- BaAuInAs2 (space group P3m1), -1.5% uniaxial strain along [0001]: optB88-vdW theoretical E_gap 0.0 eV
- ordered Si0.5Ge0.5 (space group R3, #146): DFT-r2SCAN average volume per atom 19 Å³ per atom
- alpha-SnO (space group P4/nmm, #129): DFT-PBE (remark: doubtful: the gap is so narrow that the bands may be crossed or inverted) theoretical E_gap 0.1 eV; vs expt.: band gap 0.7 eV
- CaCoNiP2 (space group I-4m2, #119), +1.2% axial strain in the [001] direction: DFT-PBEsol D(E) averaged from about 0.2 eV below to about 0.2 eV above EF 0.713 states/eV per atom, spin polarization near EF -30.34 %, largest local spin magnetic moment μ_spin 0.545 μ_B, E(ε) − E(0) 0.940 meV per atom, uniaxial stress (tension positive) 1.932 GPa
- Pb3C2Ge (space group P6_3mc, #186): DFT-PBEsol D(E) averaged from about 0.4 eV below to about 0.4 eV above EF 0.291 states/eV per atom
- LiAlS2 (space group R3m, #160): LAK CBM effective mass 0.31 m0
- PbSiGe2 (space group P3m1, #156): DFT-PBEsol ΔHf 0.3 eV per atom
- MoReS2Se2 (space group P-6m2, #187): r2SCAN+D3(BJ) ΔHf -0.6 eV per atom